Computed values

TiCoAl (I4mm) was studied in MS1, where its volume equals 13.5 Å³/atom. strontium plumbate (SrPbO3) (C2/m) was studied in HSE06 hybrid DFT, where its volume equals 16.3 Å³/atom. As measured, SrPbO3 (Pnma) has a volume of 14.54 Å³/atom (diffraction). Mg2Hg4STe5 (P3m1) was studied in DFT-LDA, where its volume equals 31.9 Å³/atom. Within GGA-PBEsol, calcium scandate (CaSc2O4) (Cmcm) is found to have a volume of 11.7 Å³/atom. Experimentally, CaSc2O4 (Pnma) has a volume of 12.20 Å³/atom (diffraction).